First-principles data

We ran PBE0@PBE on GeSi₂N₄ [P2₁/m] and found that its theoretical VBM–CBM gap is 5.82 eV. When VW₃ [Cmmm] is calculated with r2SCAN (remark: without LO-TO splitting), the highest phonon wavenumber at q = 0 (without LO–TO splitting) is 273 cm-1. When In₄GaP₂As₃ [Imm2] (+2% biaxial strain in the (100) plane) is calculated with PBE, the atomic volume is 27.9 A^3/atom. We ran PBEsol on SrHfZn₆Ge₃ [P-6] and found that its atomic volume is 17.5 A^3/atom. When B₃AlP₂As₂ [Cm] is calculated with PET-OMat-S (machine-learned potential) (remark: without LO-TO splitting), the highest phonon wavenumber at q = 0 (without LO–TO splitting) is 709 cm-1. When Hf₂MoN₃ [P-3m1] is calculated with PBE, the DOS within ~0.2 eV of EF is 0.458 states/eV per atom. When a sheet of Bi2InSbTe6 (+0.5% biaxial strain in its plane) is calculated with PW91 (remark: doubtful), the electron affinity χ is 4.96 eV. We ran SevenNet-0 (machine-learned potential) on PbMnSe₂ [I4₁/amd] (remark: without LO-TO splitting) and found that its highest phonon wavenumber at q = 0 (without LO–TO splitting) is 165 cm-1. When Sr₂ZrPbO₆ [P4/mmm] is calculated with SevenNet-l3i5 (machine-learned potential), the softest optical mode frequency at q = 0 (negative if unstable) is -172.9 cm-1. Experimentally, unstrained GeCrTe3 (layered van der Waals crystal, ferromagnetic, R-3) has an ordered moment of 3 μB (single crystal, for Cr, 10 K, magnetization). When GeCrTe₃ [R-3] (-1% biaxial strain in the (0001) plane) is calculated with PBE+D3(BJ), the highest spin magnetic moment among all atomic sites is 2.795 Bohr magnetons, the strain energy per atom is 1.893 meV/atom and the average in-plane normal stress (+ tensile, − compressive) is -1.100 GPa. We ran HSE06 on MgHgSeTe [P3m1] and found that its theoretical VBM–CBM gap is 0.73 eV. When SrMgDySbO₆ [F-43m] is calculated with PBE, the magnetization M is 0.51 μB per atom.